Calculated properties

Within HISS, orthorhombic intermetallic Au2Al (Cmc2_1, no. 36) is found to have a calculated energy band gap of 0.00 eV. In the lab, Au2Al (phase not stated) shows a band gap of 0 eV (metallic, no gap). Within r2SCAN+D3(BJ)-ATM, the (11-20) surface of trigonal NaLiCuF6 (sodium lithium copper fluoride) (P312, no. 149) (slab thickness = 7.5 Å) is found to have a calculated energy band gap of 0.26 eV. The (10-10) surface of trigonal MoVC2 (molybdenum vanadium carbide) (P-3m1, no. 164) (slab thickness = 12.4 Å) was studied in r²SCAN, where its calculated energy band gap equals 0.00 eV. Within HSE, the (1 1 0) surface of tetragonal CaMoO4 (calcium molybdenum oxide) (I4_1/amd, no. 141) (slab thickness = 7.8 Å) is found to have a calculated energy band gap of 5.30 eV. In the lab, bulk CaMoO4 (I41/a) shows a band gap of 3.87 eV (powder, optical band gap).